DFT results

| crystal | symmetry | system | method | remark | result | experiment |
|---|---|---|---|---|---|---|
| In3 P1 Sb2 | #119 | - | M06-SX | - | calculated band gap 0.36 eV | - |
| Ag1 In1 Zr2 | #25 | - | DFT-PBEsol | - | frequency of the lowest Γ-point optical mode (negative values denote imaginary frequencies) 72.99 cm-1; EPC constant λ 0.491; electron MFP at 300 K 3.178 nm | - |
| Nb3B4 | Immm | +4.5% shear strain between [010] and [001] | DFT-r2SCAN | - | frequency of the lowest Γ-point optical mode (negative values denote imaginary frequencies) 197.0 cm-1 | - |
| Hg2 O1 S1 | #8 | - | DFT-r2SCAN | - | formation energy per atom -0.21 eV per atom | - |
| Cu3 O4 Zn1 | #221 | - | vdW-DF3-opt1 | - | atomic volume 9.3 Å^3/atom | - |
| Ge1 Si4 Sn3 | #25 | biaxial ε<sub>∥</sub> = -0.8%, (010) plane | DFT-HSE06 | - | atomic volume 25.1 Å^3/atom | - |
| α-germanium(IV) nitride | - | +1.2% [11-20] uniaxial strain | DFT-PBEsol | without LO-TO splitting | highest-frequency Γ mode without LO–TO splitting 873 cm-1 | unstrained Ge3N4 (Fd-3m): highest zone-centre phonon 854 cm⁻¹ (polycrystal, Raman) |
| Cd2 Mg1 S2 Se1 | #1 | - | DFT-r2SCAN | - | formation energy per atom -1.00 eV per atom | - |
| C2 N3 Nb3 Ta2 | #187 | at the lattice parameters of Ta<sub>2</sub>Mo<sub>3</sub>C<sub>2</sub>N<sub>3</sub> | DFT-PBEsol | - | electronic DOS in a window of about ±0.2 eV centered on the Fermi energy 0.393 states/eV per atom | - |
| Ca4 Ge1 Se5 | #79 | - | DFT-HSE06 | - | unit-cell parameter a 9.338 Å; c 5.920 Å; density 4.039 g/cm³; mean NN distance 2.855 Å | - |
| N (nitrogen) | #194 | at 0.5 gigapascals | HSE06+D3 | - | calculated band gap 9.01 eV | N2 (Pa-3): optical gap 8.5 eV (film, 6 K, VUV absorption) |
| Al1 N2 Sc1 | #160 | biaxial ε<sub>∥</sub> = +2%, (0001) plane | DFT (LDA) | - | atomic volume 12.3 Å^3/atom | - |
| Al3 As5 Ga2 | #8 | at 1 gigapascals | DFT (LDA) | - | calculated band gap 1.44 eV | - |
| cubic aluminum arsenide | - | - | DFT-HSE06 | - | calculated band gap 2.10 eV | band gap 2.23 eV (sphalerite, 298 K) |
| Hf1 N1 Sb1 Zr1 | #187 | - | MACE-MPA-0 (machine-learned potential) | - | compression modulus 173 GPa | - |
| Cs4 Cu4 Se1 Te3 | #8 | -1.5% [100] uniaxial strain | optB86b-vdW | - | calculated minimum direct energy gap 1.632 eV | - |
| O1 Se3 Te1 | #1 | biaxial ε<sub>∥</sub> = +1%, (010) plane | r2SCAN+D3(BJ)-ATM | - | strain energy 0.310 meV atom⁻¹; mean in-plane stress σ<sub>∥</sub> (positive = tensile) 0.181 GPa | - |
| Ge1 Ni6 Si2 | #174 | - | SevenNet-l3i5 (machine-learned potential) | doubtful: it relaxed to a cell whose proportions differ from the given one's by over 8%; without LO-TO splitting | highest-frequency Γ mode without LO–TO splitting 399 cm-1 | - |
| Br1 Cl3 Cs1 O1 V1 | #1 | - | DFT-r2SCAN | doubtful | ε<sub>s</sub> 6.3 | - |
| Mo1 S6 W2 | #8 | - | r2SCAN+D3(BJ) | - | unit-cell parameter a 12.49 Å; b-axis lattice constant 3.170 Å; c 9.579 Å; density 6.752 g/cm³; mean NN distance 2.400 Å; interaxial angle β in the conventional cell 121.7 ° | - |
| Bi2 Se2 Sn1 Te2 | #160 | - | DFT (LDA) | doubtful: it includes the strain energy of another functional's geometry | formation energy per atom -0.23 eV per atom | - |
| AuAlS2 | P42/m | - | DFT-HSE06 | - | calculated band gap 4.19 eV | - |
| Al1 V2 | #63 | at 9 gigapascals | DFT-HSE06 | without LO-TO splitting | highest-frequency Γ mode without LO–TO splitting 420 cm-1 | - |
| N2 O1 Zr2 | #139 | - | WC | - | formation energy per atom -2.41 eV per atom | - |
| NbRuB | P-62m | - | MACE-MPA-0 (machine-learned potential) | - | elastic tensor component C<sub>44</sub> 150.5 GPa; ν<sub>VRH</sub> 0.317; longitudinal acoustic velocity (polycrystalline average) 6.878 km s⁻¹; transverse acoustic velocity v<sub>T</sub> in polycrystalline form 3.563 km s⁻¹; θ<sub>D</sub> from elastic constants 513.9 K | NbRuB (Pmma): Debye temperature 468 K (from the low-temperature heat capacity) |
| InAl2P3 | I-4m2 | +1% uniaxial strain along [001] | DFT-r2SCAN | - | average Poisson strain -0.329 % | - |
| Au1 Cu1 Ge2 Sr1 | #119 | biaxial ε<sub>∥</sub> = +1.5%, (001) plane | DFT-HSE06 | without LO-TO splitting | highest-frequency Γ mode without LO–TO splitting 222 cm-1 | - |
| Se5 Te3 W4 | #156 | - | HSEsol | - | calculated minimum direct energy gap 0.899 eV | - |
| In1 Ir1 Zn1 Zr1 | #216 | +1% [110] uniaxial strain | DFT-HSE06 | without LO-TO splitting | highest-frequency Γ mode without LO–TO splitting 203 cm-1 | - |
| Cs1 I1 O6 Si1 | #149 | - | PBE0+SOC | - | calculated minimum direct energy gap 5.966 eV; Voigt–Reuss–Hill shear modulus 32.93 GPa; Young's modulus (Voigt–Reuss–Hill average) 84.96 GPa; elastic tensor component C<sub>11</sub> 208.2 GPa; elastic tensor component C<sub>12</sub> 81.27 GPa; elastic tensor component C<sub>13</sub> 15.86 GPa | - |
| Ag1 Br6 Cu1 | #148 | - | DFT-HSE06 | doubtful: a missing or small moment may come from starting with too little spin, or none | calculated band gap 0.00 eV | - |
| Al1 Ga2 In1 Sb4 | #38 | - | DFT-r2SCAN | doubtful | conduction-band effective mass 0.04 m_0 | - |